MgGeO3 [R32, No. 155] was studied in rigid-ion Morse (force field) (remark: without LO-TO splitting), where its highest optical phonon frequency at Γ equals 847 cm^-1. Experimentally, MgGeO3 (R-3) has a highest zone-centre phonon of 722 cm⁻¹ (powder, Raman and infrared spectroscopy). Within vdW-DF-cx, InGa3Se3S [P3m1, No. 156] (+2% isotropic strain within the (0001) plane) is found to have a ΔE vs. the undeformed cell of 5.712 meV per atom and a mean in-plane stress (negative in compression) of 1.792 GPa. Within DFT (PBEsol), GaAlN2 [P3m1] (-3% biaxial strain in the (0001) plane) is found to have a harmonic mean of the directional hole effective masses of 0.656 mₑ, a ΔE vs. the undeformed cell of 28.90 meV per atom and a mean in-plane stress (negative in compression) of -14.79 GPa. Ca2HfZrO6 [Fm-3m, No. 225] (at a pressure of 3 GPa) was studied in DFT-LDA (remark: doubtful), where its harmonic mean of the directional hole effective masses equals 1.205 mₑ.